DFT results

Ba₅B₃O₉Br [Pnma] by hybrid DFT (HSE06) => calculated VBM–CBM gap 5.59 eV
InTa₈Te [P4₂/m] by r²SCAN+rVV10 => calculated VBM–CBM gap 0.00 eV
MnCd₂Ag₈CaGe₄Te₈Se₈ [C2] by hybrid DFT (HSE06) => calculated VBM–CBM gap 0.90 eV
HfPbSrGeO₆ [F4̄3m] by G0W0 with spin-orbit coupling => calculated VBM–CBM gap 4.92 eV
BaB2S [P4/nmm] by r²SCAN+rVV10 => calculated VBM–CBM gap 0.46 eV
Nb3VO6(SO4)4 [P-1] by hybrid DFT (HSE06) => calculated VBM–CBM gap 4.16 eV
AuRb₃O [Pnma] by hybrid DFT (HSE06) => calculated VBM–CBM gap 1.09 eV
Ra3Ge4Se [I4/mcm] by r²SCANh => calculated VBM–CBM gap 1.35 eV
Rb3Sc3Po2Se4 [C2/m] by DFT (r2SCAN) => calculated VBM–CBM gap 1.39 eV
IrPb₂O₄ [Pbam] by DFT (r2SCAN) => calculated VBM–CBM gap 0.00 eV
Hg₃S₂F₂ [I2₁3] by hybrid DFT (HSE06) => calculated VBM–CBM gap 3.27 eV
C49-TiSi₂ by hybrid DFT (HSE06) => calculated VBM–CBM gap 0.00 eV; vs measured: band gap 0 eV (C49, metallic, no gap)
wurtz-stannite CdLi₂SiS₄ by hybrid DFT (HSE06) => calculated VBM–CBM gap 3.93 eV; vs measured: band gap 3.76 eV
S₃O₇ [P1] by hybrid DFT (HSE06) => calculated VBM–CBM gap 4.84 eV
ordered K₀.₅Na₀.₅F [P6₃/mmc] by DD-r²SCANH => calculated VBM–CBM gap 12.30 eV
Ag₂Y₁₁Lu₁₁O₃₆ [P1] by hybrid DFT (HSE06) => calculated VBM–CBM gap 1.84 eV
ThGaBaN₃ [C2/c] by hybrid DFT (HSE06) => calculated VBM–CBM gap 3.15 eV
BeRbCsSiTe₄ [C2] by r²SCAN+rVV10 => calculated VBM–CBM gap 1.67 eV
AgSmTe₂ [Pnma] by hybrid DFT (HSE06) (remark: 4f levels left out) => calculated VBM–CBM gap 0.89 eV
BaF₂ [P4/nmm] by hybrid DFT (HSE06) => calculated VBM–CBM gap 8.42 eV; vs measured: BaF2 (Fm-3m): band gap 10.6 eV
MgLaSrSbO₆ [P2₁] by hybrid DFT (HSE06) => calculated VBM–CBM gap 5.46 eV
Al₂RhSi [P6₃/mmc] by DFT (r2SCAN) => calculated VBM–CBM gap 0.00 eV
alpha-Mg₂C₃ by hybrid DFT (HSE06) => calculated VBM–CBM gap 2.41 eV
BeBa₃O₄ [R3̄c] by DFT (r2SCAN) => calculated VBM–CBM gap 3.30 eV
Lu₁₄Si₁₄O₄₇ [C2/m] by hybrid DFT (HSE06) => calculated VBM–CBM gap 5.29 eV
Cu₇BiK₄₀O₁₆Se₈ [Imm2] by HSEsol => calculated VBM–CBM gap 1.43 eV
Sn₁₆Cd₇PtMg₈P₃₂ [P4̄] by HSEsol => calculated VBM–CBM gap 0.61 eV
K2ZnO2 [Ibam] by DFT (r2SCAN) => calculated VBM–CBM gap 2.67 eV
ordered Ga₀.₂₅Al₀.₇₅P [Pmn2₁] by hybrid DFT (HSE06) => calculated VBM–CBM gap 2.32 eV
Y₇Li₃Ge₂S₈ [P1̄] by DFT (r2SCAN) => calculated VBM–CBM gap 0.09 eV
Sn₇Ga₁₆GeO₄₀ [Pmm2] by r²SCANh => calculated VBM–CBM gap 3.86 eV
Ag20Bi3TcOF31 [Cm] by hybrid DFT (HSE06) => calculated VBM–CBM gap 2.40 eV